WCrNi (Imma), under biaxial strain of -2% in the (010) plane
functional: r²SCAN
longest Cr bond length in the first coordination shell: 2.352 Å
out-of-plane strain normal to (010): 2.199 %

Sr4In2N (I41/amd)
functional: BLYP
calculated electronic band gap: 0.00 eV

La6CoSn2 (P-62m), -1.5% biaxial strain in the (0001) plane
functional: PET-OMat-S (machine-learned potential)
E_strain: 1.896 meV atom⁻¹
average in-plane stress (σxx + σyy)/2 (tensile > 0): -0.729 GPa

A-type yttrium oxide, -2.4% uniaxial deformation along [1-100]
functional: r²SCAN
V/N: 13.5 Å³/atom
experimental value: unstrained Y2O3 (Ia-3): volume 14.90 Å³/atom (295 K, diffraction)

Ba2CdN2 (I4/mmm), -0.5% uniaxial deformation along [110]
functional: MACE-MPA-0 (machine-learned potential)
E_strain: 0.089 meV atom⁻¹
uniaxial tensile stress (negative in compression): -0.236 GPa

Mo2RuNiSi2 (F-43m)
functional: r²SCAN
electronic DOS in a window of about ±0.4 eV centered on the Fermi energy: 0.606 states/eV per atom
spin polarization ratio near the Fermi energy: 46.18 %
maximum atom-resolved spin moment: 1.680 μB

Au2ZnSiSe2Te2 (C2)
functional: PBEsol
remark: without LO-TO splitting
highest-frequency Γ mode without LO–TO splitting: 359 1/cm

Mn2IrCo3Ga2 (P-4m2)
functional: BLYP
electronic DOS in a window of about ±0.2 eV centered on the Fermi energy: 0.561 states/eV per atom
spin polarization ratio near the Fermi energy: 72.76 %
maximum atom-resolved spin moment: 2.904 μB

Ti3Pd2NiGa2Al (Amm2)
functional: r²SCAN
enthalpy of formation: -0.64 eV per atom

WAg12 (Im-3)
functional: TM
electronic DOS in a window of about ±0.4 eV centered on the Fermi energy: 0.550 states/eV per atom

InAlPSb (P21/m), -1% biaxial strain in the (001) plane
functional: HSE06
electronic DOS in a window of about ±0.2 eV centered on the Fermi energy: 0.215 states/eV per atom
E_strain: 1.613 meV atom⁻¹
average in-plane stress (σxx + σyy)/2 (tensile > 0): -1.117 GPa

TiFe2In (P4/mmm)
functional: r²SCAN
remark: doubtful
net spin moment: 0.97 μ_B/atom

Y4BiSb3 (Cmmm)
functional: r²SCAN
V/N: 30.4 Å³/atom

HgZn3STe3 (R3m)
functional: Stillinger-Weber (force field)
Hill-averaged shear modulus GH: 22.13 GPa
aggregate Young's modulus Y (VRH): 59.48 GPa
elastic stiffness constant C11: 96.07 GPa
elastic stiffness constant C12: 51.06 GPa
elastic stiffness constant C13: 44.95 GPa
elastic stiffness constant C33: 97.47 GPa

TaAu5 (P4/mmm), +1.5% uniaxial deformation along [100]
functional: r²SCAN
electronic DOS in a window of about ±0.2 eV centered on the Fermi energy: 0.413 states/eV per atom
E_strain: 1.273 meV atom⁻¹
uniaxial tensile stress (negative in compression): 1.601 GPa

KGdSSe (R3m)
functional: r²SCAN
V/N: 28.0 Å³/atom

WSTe (Cm)
functional: rev-vdW-DF2
calculated minimum direct energy gap: 0.721 eV

GaBP2 (P3m1), -0.8% biaxial strain in the (11-20) plane
functional: evGW0@r2SCAN
calculated electronic band gap: 0.84 eV

CoNiAlSi2 (Pm)
functional: SevenNet-0 (machine-learned potential)
bulk modulus K: 136 GPa

NbCrSe5 (P21/m)
functional: r2SCAN+rVV10
electronic DOS in a window of about ±0.4 eV centered on the Fermi energy: 0.232 states/eV per atom
spin polarization ratio near the Fermi energy: 36.96 %
maximum atom-resolved spin moment: 3.054 μB

BaCu2As2 (P4/nmm)
functional: PBEsol
enthalpy of formation: -0.56 eV per atom

Ir2Pb5 (C2/c)
functional: PET-OMat-S (machine-learned potential)
enthalpy of formation: 0.17 eV per atom

W3Cr2 (P4/mmm)
functional: PBEsol
V/N: 13.9 Å³/atom

FeIr4Cd3 (P4/mmm)
functional: r²SCAN
net spin moment: 0.56 μ_B/atom

paramontroseite VO2 (Pnma), +2% uniaxial strain along [001], other dimensions held
functional: PBEsol
electronic DOS in a window of about ±0.4 eV centered on the Fermi energy: 0.517 states/eV per atom
spin polarization ratio near the Fermi energy: 87.49 %
maximum atom-resolved spin moment: 0.778 μB
E_strain: 1.516 meV atom⁻¹
uniaxial tensile stress (negative in compression): 2.194 GPa

Ruddlesden-Popper Sr2FeO4, ↑↑↓↓ spin order
functional: LDA+U
maximum atom-resolved spin moment: 3.557 μB
experimental value: Sr2FeO4 (I4/mmm): ordered moment 2.65 μB (for Fe, 1.8 K, neutron powder diffraction)

C8H6Br4 (P-1)
functional: rVV10
V/N: 14.3 Å³/atom
experimental value: volume 14.70 Å³/atom (100 K, diffraction)

SiAs (Pnnm), at 8 GPa
functional: r2SCAN+SOC
V/N: 18.3 Å³/atom

silver gallium sulfide (P3m1), +3% uniaxial deformation along [11-20]
functional: PET-OMat-S (machine-learned potential)
V/N: 19.7 Å³/atom
experimental value: unstrained AgGaS2 (I-42d): volume 21.15 Å³/atom (diffraction)

UCo2Ni2In (Imm2)
functional: PBEsol
electronic DOS in a window of about ±0.4 eV centered on the Fermi energy: 1.180 states/eV per atom

Cu2HgSnSe2S2 (Fmm2), under biaxial strain of +0.8% in the (001) plane
functional: r²SCAN
remark: doubtful: the gap is so narrow that the bands may be crossed or inverted
calculated electronic band gap: 0.07 eV

La6IrO12 (R-3), under biaxial strain of +3% in the (0001) plane
functional: r²SCAN
remark: doubtful: two programs disagree under PBEsol
50th-percentile optical transition energy: 6.816 eV